First-principles data

B2 cobalt monoaluminide | rSCAN | magnetization M 0.07 μB per atom
Pt₄Se₁₀Sn, atomically thin sheet | GGA-PBEsol | cell parameter a 3.723 Å | b-axis lattice constant 32.13 Å | mean distance to the closest neighbouring atom 2.511 Å | thickness excluding van der Waals radii 3.018 Å | shortest Se–X distance (X in the first shell) 2.494 Å | distance from Se to its farthest first-shell neighbor 2.698 Å
AlInO₃ (R3c, no. 161), under biaxial strain of -1% in the (0001) plane | GGA-PBE | strain along the (0001) plane normal 0.690 %
post-perovskite calcium iridate | GGA-PBE | magnetization M 0.15 μB per atom [observed: saturation moment per atom = 0.008 μB (polycrystal, 5 K, SQUID magnetometry)]
PdPtNi2 (P4mm), on the lattice of CoPtNi2 | GGA-PBE | DOS within ~0.2 eV of E_F 1.321 states/eV per atom | avg. Fermi velocity v_F 2.824 10⁵ m/s | spin polarisation in the vicinity of the Fermi level -48.82 % | maximum site-projected spin moment 0.723 μB | isotropically averaged Drude plasma energy 6.248 eV | in-plane Drude plasma frequency 6.606 eV
N₂VW (Pmm2, no. 25) | SevenNet-l3i5 (machine-learned potential) | volume 9.7 A^3/atom
BaFe₂HfSi₂ (P4mm, no. 99) | GGA-PBE | elastic stiffness coefficient c33 69.54 GPa | elastic stiffness coefficient c44 23.07 GPa
TaO2 (Pa-3) | r²SCAN | compression modulus 291 GPa
zinc-blende gallium mononitride (F4̄3m, no. 216), +3% (110) biaxial strain, out-of-plane dimension fixed | HSE06@PBE | theoretical direct band gap 2.428 eV [observed: unstrained GaN (cubic, F-43m): band gap = 3.3 eV]
β-trisilicon tetranitride (P6₃/m, no. 176), +4.5% shear, axes [112̄0] and [11̄00] | PET-OMAD-S (machine-learned potential) | strain energy E_s 6.954 meV per atom | shear stress σ_s 4.722 GPa
Hf₃S₈Zr (I4̄2m, no. 121) | HSE06@PBE | theoretical energy band gap 2.06 eV
Tl2TaNbO6 (P4/mmm), +3% uniaxial strain along [110], other dimensions held | GGA-PBE (remark: doubtful: it includes the strain energy of another functional's geometry) | strain energy E_s -2.656 meV per atom